We ran HSE06 on Rb2LiInH6 (space group Fm-3m) and found that its computed band gap E$_{g}$ is 2.05 eV.
We ran PBEsol on orthorhombic Bi$_{2}$TeO$_{6}$ (space group Cmce) (at 6 GPa) and found that its E$_{onset}$ (α = 10 μm⁻¹) is 2.692 eV, its reflectance R at λ = 589 nm is 21.81 %, its refractive index n (λ = 589 nm) is 2.751, its 589 nm extinction coefficient is 0.044, its refractive index n (λ = 193 nm) is 2.544 and its 193 nm extinction coefficient is 1.459.
We ran HISS on CsIBr (space group Cm) (Cm order with 25% unlike pairs) (remark: doubtful: it includes the strain energy of another functional's geometry) and found that its energy per atom referenced to the Cm-ordered phase with 100% unlike pairs is 23.04 meV/atom.
When orthorhombic LiSb$_{3}$O$_{4}$Br$_{2}$ (space group Amm2) (+2% biaxial strain in the (100) plane) is calculated with DD-RSH-CAM, the computed band gap E$_{g}$ is 3.02 eV.
When hexagonal BaCo$_{4}$O$_{7}$ (space group P6$_{3}$/m) is calculated with HSE06 (remark: not the ground state), the total magnetic moment per atom is 0.67 μ_B/atom.
We ran EV93 on orthorhombic AuPd$_{4}$NiSn$_{2}$ (space group Amm2) and found that its DOS near E$_{F}$ (about ±0.2 eV) is 0.442 states/eV per atom.
We ran SevenNet-0 (machine-learned potential) on orthorhombic Ga$_{6}$AlPSb$_{6}$ (space group Imm2) and found that its formation energy per atom is -0.17 eV/atom.
When trigonal Cd$_{2}$Mg$_{6}$S$_{5}$Te$_{3}$ (space group P3m1) (-0.5% biaxial strain in the (0001) plane) is calculated with PBEsol, the computed band gap E$_{g}$ is 0.47 eV.
When orthorhombic NbRuCoPt (space group Pmmm) (-1.5% biaxial strain in the (001) plane) is calculated with PBEsol, the DOS near E$_{F}$ (about ±0.2 eV) is 0.637 states/eV per atom, the Fermi velocity averaged over the Fermi surface is 4.221 10⁵ m/s, the energy relative to the unstrained structure is 10.23 meV/atom and the average in-plane stress (σ$_{xx}$ + σ$_{yy}$)/2 (tensile > 0) is -8.066 GPa.
When Na2Mo2O7 (space group P-1) is calculated with PBE0-1/3, the bulk modulus is 44 GPa.
We ran PET-OMat-S (machine-learned potential) on cubic AlMo$_{2}$Mn (space group F-43m) (remark: not the ground state) and found that its formation energy per atom is -0.05 eV/atom.
When γ-Ni$_{2}$SiO$_{4}$ (at 20 GPa) is calculated with HSE06, the total magnetic moment per atom is 0.57 μ_B/atom.
We ran LDA on Sr6LiMgIn4 (space group C2/m) and found that its DOS near E$_{F}$ (about ±0.4 eV) is 0.717 states/eV per atom.
We ran BEEF-vdW on SbAs3Se2Te4 (space group Pm) and found that its E$_{onset}$ (α = 10 μm⁻¹) is 0.982 eV, its reflectance R at λ = 589 nm is 66.97 %, its refractive index n (λ = 589 nm) is 5.019, its refractive index n (λ = 193 nm) is 1.120 and its 193 nm extinction coefficient is 1.133.
We ran PET-OMat-S (machine-learned potential) on rhombohedral RhCo$_{2}$CuAl$_{4}$ (space group R-3m) and found that its volume is 12.5 Å³ per atom.
We ran LDA on tetragonal MgMnPt$_{2}$N (space group P4/mmm) (remark: not the ground state; doubtful: it includes the strain energy of another functional's geometry) and found that its formation energy per atom is -0.15 eV/atom.
We ran r2SCAN on orthorhombic Au$_{4}$Li$_{3}$ (space group Immm) and found that its formation energy per atom is -0.48 eV/atom.
When AgSO4 (space group I-4) is calculated with r2SCAN, the formation energy per atom is -1.02 eV/atom.
We ran r2SCAN on cubic Sr$_{2}$UCdO$_{6}$ (space group Fm-3m) and found that its volume is 15.5 Å³ per atom.
When Ti6CrAl5 (space group P2/m) is calculated with AM05, the DOS near E$_{F}$ (about ±0.4 eV) is 0.899 states/eV per atom.
We ran rev-vdW-DF2 on trigonal In$_{3}$Ga$_{5}$Se$_{5}$S$_{3}$ (space group P3m1) (+1.5% biaxial strain in the (0001) plane, other dimensions held) and found that its computed E$_{g}$ (direct) is 0.373 eV.
We ran MACE-MPA-0 (machine-learned potential) on monoclinic CoNi$_{3}$Ge$_{2}$Si$_{2}$ (space group Pm) and found that its Voigt–Reuss–Hill shear modulus is 71.59 GPa, its VRH Young's modulus is 186.2 GPa, its ν$_{H}$ is 0.300, its polycrystalline longitudinal elastic wave velocity v$_{l}$ is 5.933 km s⁻¹, its isotropic aggregate V$_{S}$ is 3.171 km s⁻¹ and its Debye temperature Θ$_{D}$ from the average sound velocity is 451.7 K.
When rhombohedral Ba$_{2}$BiBr (space group R-3m) is calculated with PBEsol (remark: doubtful), the ⟨ε$_{∞}$⟩ is 8.301 and the zero-frequency electronic refractive index (directional average) is 2.881.
We ran HSE06+D3(BJ) on rhombohedral Sc$_{2}$GeAt$_{2}$ (space group R-3m) (-2% biaxial strain in the (0001) plane) (remark: doubtful) and found that its computed E$_{g}$ (direct) is 1.152 eV.
When rhombohedral MgPb$_{3}$S$_{3}$Se (space group R3m) is calculated with BLYP, the volume is 27.4 Å³ per atom.
We ran HSE06+D3 on monoclinic C$_{4}$H$_{8}$N$_{2}$S$_{2}$ (space group C2/c) (at 2 GPa) and found that its average electron effective mass is 1.18 mₑ.
When rhombohedral Sc$_{4}$PtZnAlGa (space group R3m) is calculated with r2SCAN, the volume is 18.7 Å³ per atom.
When Cd3Zn3Se5Te (space group P3m1) (+1.6% biaxial strain in the (0001) plane) is calculated with r2SCAN, the computed band gap E$_{g}$ is 0.96 eV.
When InGa6As7 (space group R3) is calculated with r2SCAN, the computed E$_{g}$ (direct) is 0.792 eV.
When rhombohedral Sc$_{4}$PdCu$_{2}$Ga (space group R-3m) is calculated with LDA (VWN), the computed band gap E$_{g}$ is 0.00 eV.
We ran r²SCAN+D3(BJ) on rhombohedral Zr$_{3}$TiS$_{8}$ (space group R-3m) (at 1 GPa) and found that its volume is 21.7 Å³ per atom.
Measurements on HfNiSn (F-43m) find a volume of 18.76 Å³/atom (diffraction). When MgAgAs-type HfNiSn is calculated with r2SCAN, the volume is 18.6 Å³ per atom.